Compound & Symmetry & Case & Theory & Remark & Result & expt. \\
\hline
Fe$_{7}$Al & I4/mmm & (001) in-plane biaxial strain of +1.2% & DFT-LDA & - & E$_{strain}$ 2.420 meV per atom; average in-plane stress (tensile positive) 2.933 GPa & - \\
CsYCdCl$_{6}$ & P312 & - & evGW0@r2SCAN & - & calculated band gap 7.48 eV & - \\
Cs$_{2}$InF$_{5}$ & P4/mmm & (001) in-plane biaxial strain of -0.75% & HSE06 hybrid DFT & - & calculated lowest direct bandgap 7.048 eV & - \\
C28H18N2O2 & P21/c & - & rVV10 & - & frequency of the lowest Γ-point optical mode (negative values denote imaginary frequencies) 22.17 1/cm & - \\
Hf2In2C & R-3m & - & PET-OMAD-S (machine-learned potential) & - & mean atomic volume 19.0 Å^3/atom & - \\
Cu$_{2}$ZnGeSTe$_{3}$ & Amm2 & - & PET-MAD-S 1.6 (machine-learned potential) & - & bulk elastic modulus 55 GPa & - \\
In2Ga3AlAs6 & C222 & -1.5% biaxial strain in the (001) plane & GGA-PBEsol & doubtful: the gap is so narrow that the bands may be inverted & conduction-band effective mass 0.03 mₑ & - \\
Mg$_{3}$Be$_{2}$Se$_{4}$Te & R3m & - & PET-OMat-S (machine-learned potential) & - & Hill shear modulus 20.38 GPa; Young's modulus (Voigt–Reuss–Hill average) 53.65 GPa; second-order elastic constant C$_{11}$ 74.29 GPa; second-order elastic constant C$_{12}$ 31.94 GPa; second-order elastic constant C$_{13}$ 30.29 GPa; second-order elastic constant C$_{33}$ 109.6 GPa & - \\
Li$_{2}$CdSiS$_{2}$Se$_{2}$ & Fmm2 & - & r2SCAN meta-GGA & - & mean atomic volume 22.1 Å^3/atom & - \\
ZrNbC & P-3m1 & under 5 GPa & AM05 & - & density of states within about 0.4 eV of the Fermi energy 0.730 states/eV per atom & - \\
willemite-type zinc orthogermanate & - & - & r2SCAN+D3(BJ) & - & calculated lowest direct bandgap 2.761 eV & band gap = 4.4 eV (powder, diffuse reflectance) \\
Mn$_{2}$FeAs & F-43m & (110) in-plane biaxial strain of +1% & GGA-PBEsol & - & density of states within about 0.2 eV of the Fermi energy 0.779 states/eV per atom; mean Fermi speed 1.658 10⁵ m/s; spin polarization P close to the Fermi level 96.77 %; largest single-site spin moment (m$_{max}$) 2.645 μB; E$_{MAE}$ (easy axis > 0) 0.003 meV per atom; magnetocrystalline anisotropy energy density (positive for an easy axis) 0.048 MJ/m³ & - \\
SrCa2Cu9 & R-3m & - & r2SCAN meta-GGA & - & mean atomic volume 16.4 Å^3/atom & - \\
CoPtNi6Si8 & Pm & - & r2SCAN meta-GGA & - & shortest Ni nearest-neighbour distance 2.250 Å; distance from nickel to the furthest atom in its first coordination sphere 2.762 Å & - \\
Mg$_{2}$PtAl & P6$_{3}$/mmc & - & RPA@r2SCAN & - & E$_{form}$ -0.72 eV/atom & - \\
BaHgAsF & P4/nmm & on the lattice of BaCdAsF & HSEsol & - & calculated lowest direct bandgap 0.204 eV & - \\
monoclinic aluminum orthoniobate & - & +1.5% [010] uniaxial strain, lateral dimensions fixed & GGA-PBEsol & doubtful & harmonic average of the effective mass of holes over crystal directions 2.962 mₑ & - \\
BaSrZnBi2 & Cmc21 & - & MACE-MPA-0 (machine-learned potential) & - & frequency of the lowest Γ-point optical mode (negative values denote imaginary frequencies) 39.06 1/cm & - \\
Pt5Zn3 & R-3m & on the lattice of Pt5Au3 & r2SCAN meta-GGA & - & calculated band gap 0.00 eV & - \\
Ge$_{4}$SiC & P3m1 & under 10 GPa & rSCAN & - & density of states within about 0.2 eV of the Fermi energy 0.135 states/eV per atom & - \\
CsRb$_{2}$MnO$_{4}$ & I-4 & - & PET-OMat-S (machine-learned potential) & - & frequency of the lowest Γ-point optical mode (negative values denote imaginary frequencies) 17.17 1/cm & - \\
Pd$_{5}$Ag$_{2}$Te & I4mm & - & PET-OMat-S (machine-learned potential) & - & Hill shear modulus 16.72 GPa; Young's modulus (Voigt–Reuss–Hill average) 47.87 GPa; second-order elastic constant C$_{11}$ 116.8 GPa; second-order elastic constant C$_{12}$ 115.6 GPa; second-order elastic constant C$_{13}$ 109.9 GPa; second-order elastic constant C$_{33}$ 162.4 GPa & - \\
FePd$_{2}$Ni$_{5}$ & I4/mmm & under 6 GPa & r2SCAN+rVV10 & - & mean atomic volume 11.5 Å^3/atom & - \\
MoMn$_{3}$Se$_{4}$ & P-43m & - & MACE-MPA-0 (machine-learned potential) & - & frequency of the lowest Γ-point optical mode (negative values denote imaginary frequencies) 30.86 1/cm & - \\